Computed values

formula & space group & system & theory & remark & result & expt. \\
\hline
KAlSiO$_4$ & I-4 & - & DFT (PBEsol) & without LO-TO splitting & highest-frequency Γ mode without LO–TO splitting 1003 cm^-1 & - \\
CaMg$_2$PAs & P3m1 & - & DFT (PBEsol) & - & E$_f$ -0.96 eV per atom & - \\
I4 K2 Rb1 Tl1 & P2/m & - & DFT (PBEsol) & - & K$_0$ 13 GPa & - \\
V-Ag-Zn compound VAgZn$_2$ & P4/mmm & in the VAgAl$_2$ lattice & DFT (PBEsol) & - & electronic density of states near the Fermi level (within about 0.2 eV) 0.604 states/eV per atom; ⟨v$_F$⟩ 3.992 10⁵ m/s; orientationally averaged unscreened plasma frequency 4.680 eV; Drude plasma frequency for light polarized in the basal plane 4.963 eV; Drude plasma energy ħω_p along the c axis 4.055 eV; ρ × λ (directional average) 11.53 10⁻¹⁶ Ω m² & - \\
calcium gold silicide CaAu$_2$Si$_2$ & I4/mmm & - & PET-OMat-S (machine-learned potential) & - & lowest ω$_{opt}$(Γ) (< 0 if imaginary) 46.48 cm^-1 & - \\
Pt2Pd2Mg & Immm & - & DFT (PBEsol) & doubtful: it relaxed to a cell whose proportions differ from the given one's by over 8% & electronic density of states near the Fermi level (within about 0.4 eV) 0.957 states/eV per atom & - \\
strontium palladium gold silicide SrPdAuSi$_2$ & I-4m2 & uniaxial strain ε = +2.4% along [110] & MACE-MPA-0 (machine-learned potential) & - & lowest ω$_{opt}$(Γ) (< 0 if imaginary) 46.93 cm^-1 & - \\
barium copper silicide Ba$_2$CuSi & R3m & - & PET-OMAD-S (machine-learned potential) & - & lowest ω$_{opt}$(Γ) (< 0 if imaginary) 54.96 cm^-1 & - \\
Fe-Pt-Ni compound Fe$_3$PtNi$_2$ & P3m1 & - & LAK & - & net magnetization 1.77 μ_B/atom & - \\
Ba$_4$In$_2$AlGaO$_{10}$ & Imm2 & - & r2SCAN meta-GGA & - & effective mass of electrons 0.29 m0 & - \\
zirconium nickel oxide Zr$_3$NiO & Cmcm & - & DFT-LDA & - & electronic density of states near the Fermi level (within about 0.2 eV) 0.696 states/eV per atom & - \\
LaTi2Zn & P4/mmm & on the lattice of LaSc2Zn & DFT (PBEsol) & - & ⟨v$_F$⟩ 2.023 10⁵ m/s; orientationally averaged unscreened plasma frequency 2.923 eV; Drude plasma frequency for light polarized in the basal plane 3.087 eV; Drude plasma energy ħω_p along the c axis 2.565 eV; ρ × λ (directional average) 15.36 10⁻¹⁶ Ω m²; resistivity–mean free path product in the basal plane 13.69 10⁻¹⁶ Ω m² & - \\
rubidium sodium magnesium arsenide RbNaMg$_2$As$_2$ & P4mm & - & DFT-LDA & - & calculated band gap E$_g$ 0.82 eV & - \\
Y-Pt-Zn compound YPt$_2$Zn & P4/mmm & - & MS2 & - & electronic density of states near the Fermi level (within about 0.2 eV) 0.417 states/eV per atom; ⟨v$_F$⟩ 6.583 10⁵ m/s & - \\
Hf$_4$SnC$_2$Se & P-6m2 & - & vdW-DF & - & electronic density of states near the Fermi level (within about 0.2 eV) 0.318 states/eV per atom & - \\
HfTiO4 & P21/m & on the lattice of HfSnO4 & HSE06 hybrid DFT & - & calculated band gap E$_g$ 4.50 eV & HfTiO4 (orthorhombic, Pbcn): optical gap 3.42 eV (film, annealed, indirect allowed transition, XPS Hf:Ti 0.38:0.62, optical absorption) \\
HfZrGe2O8 & Cm & at 20 GPa & r2SCAN meta-GGA & - & lowest ω$_{opt}$(Γ) (< 0 if imaginary) 83.46 cm^-1; average high-frequency dielectric constant 3.846; n$_{avg}$ (long-wavelength limit, mean over directions) 1.961 & - \\
LaAgPt2Zn2 & Cccm & - & r2SCAN+SOC & - & atomic volume 18.4 Å³/atom & - \\
potassium titanium tantalum oxide K$_2$TiTaO$_6$ & Fm-3m & - & SevenNet-l3i5 (machine-learned potential) & - & E$_f$ -2.45 eV per atom & - \\
BaCaIr2Ge6 & Amm2 & - & r2SCAN+SOC & - & atomic volume 20.4 Å³/atom & - \\
palladium sulfide Pd$_4$S & P-42$_1$c & uniaxial [100] strain of +3.6%, laterally clamped & AM05 & - & electronic density of states near the Fermi level (within about 0.2 eV) 0.572 states/eV per atom & - \\
Zr-Ta-Ir-Rh compound Zr$_6$Ta$_3$IrRh$_2$ & Cmmm & - & DFT (PBEsol) & - & electronic density of states near the Fermi level (within about 0.4 eV) 0.892 states/eV per atom; maximum zone-centre phonon frequency ω$_{max}$ of the modelled cell 214.8 cm^-1; Zr$_2$TaRh–Zr$_2$TaIr mixing energy (P4/mmm endmembers as reference) -4.229 meV atom⁻¹ & - \\
AlNO$_4$ & P2$_1$ & - & HISS+SOC & - & lowest ω$_{opt}$(Γ) (< 0 if imaginary) 70.29 cm^-1 & - \\
yttrium aluminum germanide YAlGe & P-62m & - & DFT (PBEsol) & - & atomic volume 19.8 Å³/atom & YAlGe (Cmcm): volume 20.31 Å³/atom (diffraction) \\